Calculated properties

| formula | space group | case | functional | remark | result | experimental value |
|---|---|---|---|---|---|---|
| Ge2Au2Te5 | P-3m1 | - | rev-vdW-DF2 | doubtful | density of states within about 0.2 eV of the Fermi level 0.409 states/eV per atom | - |
| CoTiCu2 | Pmmm | - | MS2 | - | density of states within about 0.2 eV of the Fermi level 0.647 states/eV per atom; mean Fermi velocity 3.414 10⁵ m/s; spin polarisation near the Fermi level -26.74 %; largest spin moment on one atom 1.190 μB | - |
| VTaS₅ | I4mm | at 1 GPa | DFT-PBE | - | density of states within about 0.2 eV of the Fermi level 0.561 states/eV per atom | - |
| CuBa₂TeSe₆ | I4/m | - | LAK | - | density of states within about 0.2 eV of the Fermi level 0.223 states/eV per atom | - |
| Hf4WSi5 | R-3m | at 3 GPa | DFT-r2SCAN | - | density of states within about 0.2 eV of the Fermi level 0.213 states/eV per atom | - |
| L11 CuPt | R3̄m | at 12 GPa | WC | - | density of states within about 0.2 eV of the Fermi level 0.390 states/eV per atom; mean Fermi velocity 7.952 10⁵ m/s; enthalpy relative to the CsCl type structure -31.96 meV/atom | - |
| Ba2Si3 | Imm2 | on the lattice of Ba2Ge3 | DFT-PBEsol | - | density of states within about 0.2 eV of the Fermi level 0.669 states/eV per atom | - |
| AuBiH4 | Cmmm | at 3 GPa | DFT (LDA) | - | density of states within about 0.2 eV of the Fermi level 0.241 states/eV per atom | - |
| TiNbSn₂O₆ | I4mm | - | MS2 | - | density of states within about 0.2 eV of the Fermi level 0.211 states/eV per atom | - |
| PdNi2Sn | Fm-3m | - | DFT-PBEsol | - | density of states within about 0.2 eV of the Fermi level 0.592 states/eV per atom; mean Fermi velocity 5.663 10⁵ m/s | - |
| RuO2 | P42/mnm | - | DFT-PBEsol | - | density of states within about 0.2 eV of the Fermi level 0.592 states/eV per atom | - |
| Ag6ZnSn | Pmm2 | - | PW91 | - | density of states within about 0.2 eV of the Fermi level 0.335 states/eV per atom | - |
| PdTeSe | C2/m | - | DFT-PBE | - | density of states within about 0.2 eV of the Fermi level 0.460 states/eV per atom | - |
| PtTe₂ | P3̄m1 | +2% (101̄0) biaxial strain | PBE+D3(BJ) | - | density of states within about 0.2 eV of the Fermi level 0.435 states/eV per atom; energy relative to the unstrained cell 7.031 meV/atom; mean in-plane stress, positive in tension 2.292 GPa | - |
| NiPtCoFe | Pmmm | - | DFT-PBE | - | density of states within about 0.2 eV of the Fermi level 0.686 states/eV per atom; mean Fermi velocity 3.797 10⁵ m/s; spin polarisation near the Fermi level -39.63 %; largest spin moment on one atom 2.844 μB | - |
| TaZrGe₂ | R3̄m | - | revPBE | - | density of states within about 0.2 eV of the Fermi level 0.554 states/eV per atom; mean Fermi velocity 4.412 10⁵ m/s | - |
| NiAs-type SnPt | P6₃/mmc | [0001] axis strained uniaxially by -0.5% | LAK | - | density of states within about 0.2 eV of the Fermi level 0.334 states/eV per atom; mean Fermi velocity 10.90 10⁵ m/s | - |
| MoNbS₃Se | P3m1 | - | RPBE | - | density of states within about 0.2 eV of the Fermi level 0.453 states/eV per atom | - |
| Be5Pd | F-43m | -0.5% biaxial strain in the (110) plane | DFT-PBEsol | - | density of states within about 0.2 eV of the Fermi level 0.144 states/eV per atom | - |
| fluorite-type CoSi2 | Fm-3m | -0.8% biaxial strain in the (001) plane | DFT-PBEsol | - | density of states within about 0.2 eV of the Fermi level 0.338 states/eV per atom; mean Fermi velocity 7.536 10⁵ m/s; energy relative to the unstrained cell 1.139 meV/atom; mean in-plane stress, positive in tension -1.832 GPa | - |
| VTa₂N₃ | P6̄ | -2.25% equibiaxial strain in (0001), other strain components zero | DFT-PBE | doubtful | density of states within about 0.2 eV of the Fermi level 0.181 states/eV per atom | - |
| FeInPBr | P4mm | - | rev-vdW-DF2 | - | density of states within about 0.2 eV of the Fermi level 0.681 states/eV per atom; mean Fermi velocity 2.691 10⁵ m/s; spin polarisation near the Fermi level -9.12 %; largest spin moment on one atom 2.051 μB | - |
| SnCuAg₂ | Pmm2 | [001] axis strained uniaxially by -0.5% | DFT-PBEsol | - | density of states within about 0.2 eV of the Fermi level 0.264 states/eV per atom; energy relative to the unstrained cell 0.107 meV/atom; uniaxial stress, positive in tension -0.354 GPa | - |
| InZn | Pmma | - | DFT-PBEsol | - | density of states within about 0.2 eV of the Fermi level 0.389 states/eV per atom; mean Fermi velocity 11.83 10⁵ m/s | - |
| Nd₂O₂Te | P3̄m1 | - | DFT-PBE | - | density of states within about 0.2 eV of the Fermi level 4.833 states/eV per atom; spin polarisation near the Fermi level 99.55 %; largest spin moment on one atom 3.038 μB | - |
| MoRhAl | Pmmm | - | WC | - | density of states within about 0.2 eV of the Fermi level 1.068 states/eV per atom; mean Fermi velocity 3.903 10⁵ m/s | - |
| MgLi₄ | C2/m | +3% equibiaxial strain in (001), other strain components zero | LDA (VWN) | - | density of states within about 0.2 eV of the Fermi level 0.513 states/eV per atom | - |
| NdS | Fm-3m | +2.4% uniaxial strain along [001] | SCAN | - | density of states within about 0.2 eV of the Fermi level 1.217 states/eV per atom; mean Fermi velocity 2.324 10⁵ m/s; spin polarisation near the Fermi level 74.74 %; largest spin moment on one atom 2.940 μB | - |
| Nb₄TaCN₄ | Amm2 | at 4 GPa | rev-vdW-DF2 | - | density of states within about 0.2 eV of the Fermi level 0.318 states/eV per atom | - |
| CaMnBi2 | P4/nmm | -3% biaxial strain in the (110) plane, other dimensions held | DFT-PBE | - | density of states within about 0.2 eV of the Fermi level 0.337 states/eV per atom; largest spin moment on one atom 4.225 μB | unstrained CaMnBi2 (P4/nmm): ordered moment 3.73 μB (for Mn, 10 K, neutron powder diffraction) |
| Al₃TaTi₂ | Pmmm | +1% (100) biaxial strain | DFT-PBEsol | - | density of states within about 0.2 eV of the Fermi level 0.660 states/eV per atom; energy relative to the unstrained cell 2.576 meV/atom; mean in-plane stress, positive in tension 2.755 GPa | - |
| ordered Hf₀.₅Ti₀.₅C | R3̄m | - | optB88-vdW | - | density of states within about 0.2 eV of the Fermi level 0.147 states/eV per atom | - |